DFT results

DFT (PBEsol) predicts that CuGaSTe (space group R3m, no. 160) (-2% [0001] uniaxial strain) has a wavenumber of the lowest-lying optical phonon at the Brillouin zone centre (negative if imaginary) of 42.08 cm⁻¹. SevenNet-0 (machine-learned potential) predicts that GeSiO$_3$ (space group Amm2, no. 38) has an enthalpy of formation of -1.88 eV atom⁻¹. PBE+D3(BJ) predicts that HfZr2Se6 (space group C2/m) has an a-axis lattice constant of 19.36 Å, a cell length b of 3.739 Å, a lattice parameter c of 6.049 Å, a mass density of 6.331 g/cc, a mean nearest-neighbor separation of 2.674 Å and a cell angle beta (conventional cell) of 90.07 °. MACE-MPA-0 (machine-learned potential) predicts that alpha-Ti$_3$Au (space group Pm-3m, no. 221) has a bulk modulus B$_0$ of 137 GPa. DFT (PBE) gives Ge2SnTiO6 (space group P4/mmm) a conduction-band effective mass of 0.29 mₑ. rVV10 gives Ta2Mo2SeTe7 (space group Pm) (+2.25% biaxial strain in the (001) plane) a V/N of 27.3 A^3/atom. DFT (PBE) gives PbI$_2$ (lead iodide) (space group P4$_2$/mnm, no. 136) an a-axis lattice constant of 7.696 Å, a lattice parameter c of 4.863 Å, a mass density of 5.316 g/cc and a mean nearest-neighbor separation of 3.258 Å. Experimentally, PbI2 (P-3m1) has a density of 6.16 g/cm³ (specific gravity). DFT (PBEsol) predicts that Li$_4$Rh$_2$CdPb (space group R3m, no. 160) has a V/N of 15.5 A^3/atom. optB88-vdW predicts that Hf3TiS5Se3 (space group P3m1) (remark: doubtful: it includes the strain energy of another functional's geometry) has an enthalpy of formation of -1.63 eV atom⁻¹. DFT (PBE) gives MgZn$_2$O$_3$ (space group Cmc2$_1$, no. 36) (Cmc21 ordering, 44% unlike pairs) an enthalpy of formation of -1.85 eV atom⁻¹. r2SCAN+D3(BJ) predicts that Al4C2TeSe (space group R3m) (remark: doubtful: so small a gap may close between the k-points) has a calculated band gap E$_g$ of 0.02 eV. r2SCAN+D3(BJ) gives ordered GaTe$_{0.75}$Se$_{0.25}$ (space group P3m1, no. 156) (+1% [0001] uniaxial strain) (remark: doubtful) a conduction-band effective mass of 0.16 mₑ. DFT (PBE) gives Mn$_2$FeCo$_9$ (space group P4/mmm, no. 123) an enthalpy of formation of 0.07 eV atom⁻¹. DFT (PBE) predicts that MgFe$_6$Ga$_6$ (space group P6/mmm, no. 191) (remark: doubtful: it includes the strain energy of another functional's geometry) has an enthalpy of formation of -0.17 eV atom⁻¹. DFT (PBE) gives SrAl$_2$NbO$_6$ (space group I-42m, no. 121) an average DOS within approximately ±0.2 eV of the Fermi level of 0.482 states/eV per atom. r2SCAN meta-GGA gives coesite (silica) a V/N of 11.5 A^3/atom. Experiment gives it a volume of 12.71 Å³/atom (diffraction). DFT (PBEsol) gives Zn3SSe2 (space group P3m1) an enthalpy of formation of -0.71 eV atom⁻¹. r2SCAN+rVV10 gives CoCu (space group Pm-3m, no. 221) (P = 10 GPa) a magnetic moment per atom of 0.84 μ_B/atom. DFT (PBEsol) gives Cr$_3$GaO (space group Pm-3m, no. 221) (P = 5 GPa) (remark: without LO-TO splitting) a highest Γ-point phonon frequency of 538 cm⁻¹. r2SCAN meta-GGA gives rutile titanium dioxide (space group P4$_2$/mnm, no. 136) (remark: doubtful: it includes the strain energy of another functional's geometry) a ΔE vs. anatase of 12.07 meV per atom. PBE+D3(BJ) predicts that β-vanadium pentoxide has a calculated direct band gap of 1.782 eV. As measured, V2O5 (Pmmn) has a smallest direct gap of 2.3 eV (powder, diffuse reflectance). DFT (PBEsol) predicts that MgCoO$_2$ (space group P4/mmm, no. 123) has an enthalpy of formation of -1.50 eV atom⁻¹. DFT (PBEsol) predicts that a 2D sheet of CdCu$_3$O$_4$ has a mean nearest-neighbor separation of 1.932 Å, a thickness excluding van der Waals radii of 1.069 Å, an a-axis lattice constant of 3.907 Å, a cell length b of 7.814 Å and an average distance from the Cu site to its 4 nearest neighbors of 1.945 Å. DFT (PBEsol) predicts that Sb$_3$AsSe$_3$ (space group R3m, no. 160) (constrained to the Tl$_3$AsSe$_3$ lattice) (remark: without LO-TO splitting) has a highest Γ-point phonon frequency of 220 cm⁻¹. SevenNet-l3i5 (machine-learned potential) predicts that CuGa2Al3O8 (space group Cm) has an enthalpy of formation of -2.21 eV atom⁻¹. r2SCAN meta-GGA predicts that Zr3InN4 (space group Pm-3m) has a VRH Poisson's ratio of 0.274, a speed of sound (longitudinal, polycrystalline) of 7.167 km/s, a polycrystalline transverse sound velocity of 3.999 km/s and a Debye temperature derived from elastic moduli of 573.3 K. GFN1-xTB (tight binding) gives ordered In$_{0.5}$Ga$_{1.5}$O$_3$ (space group R3, no. 146) a V/N of 11.1 A^3/atom. PBE0@PBE predicts that BiInS$_3$ (space group P2$_1$/m, no. 11) has a calculated band gap E$_g$ of 2.56 eV. Experimentally, BiInS3 (Pnma) has a band gap of 1.3 eV (film, 500 nm, optical absorption). r2SCAN+D3(BJ) predicts that Ga$_3$ScO$_6$ (space group R-3, no. 148) (R-3 ordering, 50% unlike pairs) has a calculated band gap E$_g$ of 4.04 eV. DFT (PBE) gives TaWFe$_4$ (space group P-3m1, no. 164) an a-axis lattice constant of 4.734 Å and a lattice parameter c of 7.807 Å. DFT (PBEsol) gives MgSeO4 (space group Cmcm) a conduction-band effective mass of 0.49 mₑ. SevenNet-0 (machine-learned potential) predicts that Cu$_2$FeSiTe$_4$ (space group Fmm2, no. 42) has a V/N of 26.9 A^3/atom.